Calculated properties

When Na2LaScTe4 (P2/m) is calculated with HSE, the calculated E_g (direct) is 1.722 eV.

When SrPbMo2O8 (No. 82) (uniaxial strain ∥ [001]: -0.8%) is calculated with GLLB-SC, the calculated E_g (direct) is 5.078 eV.

We ran r²SCANh on BaTa2S6 (No. 12) ((100) plane strained biaxially by -1%) and found that its calculated E_g (direct) is 2.199 eV.

We ran PBEsol+D3 on beta-tridymite SiO2 (P63/mmc) and found that its calculated E_g (direct) is 6.102 eV. In the lab, SiO2 (P42/mnm) shows an optical gap of 8.75 eV (single crystal, 290 K, optical absorption threshold).

When SrIn2CdCl6 (No. 146) (lattice fixed to that of CaIn2CdCl6) is calculated with HSE, the calculated E_g (direct) is 4.460 eV.

When LaInZnTe3 (No. 63) is calculated with GGA-PBEsol, the calculated E_g (direct) is 0.986 eV.

When Li2KICl2 (No. 121) is calculated with GGA-PBEsol, the calculated E_g (direct) is 4.477 eV.

When Ge3SiC4 (No. 187) (uniaxial strain ∥ [11-20]: -2%) is calculated with HSE, the calculated E_g (direct) is 2.343 eV.

When Sc2S2Se (No. 166) is calculated with HSE06+D3(BJ), the calculated E_g (direct) is 3.220 eV.

When Ba4AsI5 (No. 71) is calculated with HSE, the calculated E_g (direct) is 2.252 eV.

We ran SCAN0 on Cu4ZnHgGe2S2Se6 (No. 8) ((001) plane strained biaxially by -1.5%) and found that its calculated E_g (direct) is 1.644 eV.

When CsRhS2 (No. 160) is calculated with HSE, the calculated E_g (direct) is 2.419 eV.

When In2YAl2N5 (I-4m2) is calculated with r²SCAN+rVV10, the calculated E_g (direct) is 1.352 eV.

We ran HSE on K2HgSnS4 (No. 5) (remark: doubtful: it relaxed to a cell whose proportions differ from the given one's by over 8%) and found that its calculated E_g (direct) is 2.735 eV and its m_h* (harmonic average over directions) is 1.421 mₑ.

We ran HSE on AlInTa2O8 (No. 8) and found that its calculated E_g (direct) is 6.036 eV.

We ran HSE on Hg2Cd4S3Se3 (No. 156) (under 3 GPa) and found that its calculated E_g (direct) is 1.062 eV.